Task: estimate the HSE result for CrTaF6 in Fm-3m.
Answer: maximum site-projected spin moment 4.291 Bohr magnetons

Task: estimate the DFT-LDA result for LiNiBr$_{4}$ in No. 82.
Answer: maximum site-projected spin moment 1.364 Bohr magnetons

Task: estimate the PBEsol+U result for AuCrS2 in R-3m (+2% biaxial strain in the (10-10) plane).
Answer: maximum site-projected spin moment 2.963 Bohr magnetons

Task: estimate the r²SCAN result for TiNi$_{3}$ in No. 221 (in the unit cell of TiIr$_{3}$).
Answer: maximum site-projected spin moment 0.000 Bohr magnetons

Q: What does PBEsol+U give for ErSF in No. 129 (remark: not the ground state)?
A: The maximum site-projected spin moment is 2.955 Bohr magnetons.

Task: estimate the PBEsol+U result for KCrO2 in Cmcm.
Answer: maximum site-projected spin moment 2.982 Bohr magnetons

Task: estimate the B3LYP result for ilmenite nickel titanate (-1.5% strain along the [0001] axis, no transverse cell relaxation) (remark: not the ground state).
Answer: maximum site-projected spin moment 1.707 Bohr magnetons, strain energy E$_{s}$ 2.085 meV per atom and applied uniaxial stress (σ > 0 for tension) -4.334 GPa
Experimentally, unstrained NiTiO3 (R-3) has an ordered moment of 2.25 μB (powder, for Ni, neutron diffraction).

Q: What does HSE give for NiZrF$_{6}$ in No. 148?
A: The maximum site-projected spin moment is 1.823 Bohr magnetons.

Q: What does GGA-PBEsol give for NbVCl$_{6}$ in No. 139 (remark: not the ground state; doubtful)?
A: The maximum site-projected spin moment is 2.009 Bohr magnetons.

Q: What does PBEsol+U give for NiP$_{2}$O$_{6}$ (nickel metaphosphate) in No. 12?
A: The maximum site-projected spin moment is 1.823 Bohr magnetons.

Task: estimate the r²SCAN result for YCrF$_{6}$ in No. 148 (ε$_{biax}$ = -1.5% in the (0001) plane).
Answer: maximum site-projected spin moment 2.550 Bohr magnetons, strain energy E$_{s}$ -1.915 meV per atom and mean in-plane stress σ$_{∥}$ (positive = tensile) 0.414 GPa

Q: What does HISS give for TiV$_{3}$O$_{6}$ in No. 146?
A: The maximum site-projected spin moment is 2.300 Bohr magnetons.

Task: estimate the GGA-PBEsol result for CaMnSn in No. 129.
Answer: maximum site-projected spin moment 3.599 Bohr magnetons

Task: estimate the HSE result for LaMnSbO$_{6}$ in No. 149 (ε$_{biax}$ = -3% in the (10$\bar{1}$0) plane).
Answer: maximum site-projected spin moment 2.725 Bohr magnetons, strain energy E$_{s}$ 18.58 meV per atom and mean in-plane stress σ$_{∥}$ (positive = tensile) -7.675 GPa

Q: What does HSE give for Ba2LaRuO6 in P-1 (-0.5% biaxial strain in the (100) plane) (remark: not the ground state)?
A: The maximum site-projected spin moment is 1.883 Bohr magnetons, the strain energy E$_{s}$ is 0.421 meV per atom and the mean in-plane stress σ$_{∥}$ (positive = tensile) is -0.849 GPa.
Experimentally, unstrained Ba2LaRuO6 (P-1) has an ordered moment of 1.96 μB (powder, for Ru, neutron diffraction).

Task: estimate the HSE result for VWSe$_{2}$Te$_{2}$ in No. 156.
Answer: maximum site-projected spin moment 1.315 Bohr magnetons

Q: What does HLE16 give for Rb$_{2}$VMnF$_{6}$ in No. 225?
A: The maximum site-projected spin moment is 4.734 Bohr magnetons.

Task: estimate the r²SCAN result for AgCuF6 in P312 (+1.2% shear strain between [11-20] and [1-100]).
Answer: maximum site-projected spin moment 1.058 Bohr magnetons, strain energy E$_{s}$ 0.154 meV per atom and tangential stress 0.352 GPa

Task: estimate the r²SCAN result for CsCl-type cobalt monosilicide in No. 221.
Answer: maximum site-projected spin moment 0.970 Bohr magnetons

Task: estimate the r²SCAN result for Cs$_{2}$MoF$_{5}$ in No. 123 (remark: not the ground state).
Answer: maximum site-projected spin moment 1.945 Bohr magnetons

Task: estimate the HISS result for Pb$_{2}$Fe$_{2}$OS$_{2}$F$_{2}$ in No. 139 (pressure: 2 GPa).
Answer: maximum site-projected spin moment 3.497 Bohr magnetons

Q: What does r²SCAN give for SrTiF$_{5}$ in No. 15 (pressure: 6 GPa)?
A: The maximum site-projected spin moment is 0.742 Bohr magnetons.

Task: estimate the GGA-PBEsol result for PbRuTeO$_{6}$ in No. 149 (ε$_{biax}$ = -1% in the (0001) plane).
Answer: maximum site-projected spin moment 1.175 Bohr magnetons, strain energy E$_{s}$ 2.346 meV per atom and mean in-plane stress σ$_{∥}$ (positive = tensile) -2.656 GPa

Task: estimate the r²SCAN result for Ni$_{2}$SiO$_{4}$ (nickel orthosilicate) in No. 227 (ε$_{biax}$ = -1.5% in the (111) plane).
Answer: maximum site-projected spin moment 1.681 Bohr magnetons, strain energy E$_{s}$ 5.149 meV per atom and mean in-plane stress σ$_{∥}$ (positive = tensile) -6.003 GPa
Experiment gives unstrained Ni2SiO4 (Pnma) an ordered moment of 2.03 μB (for Ni, 2 K, neutron powder diffraction).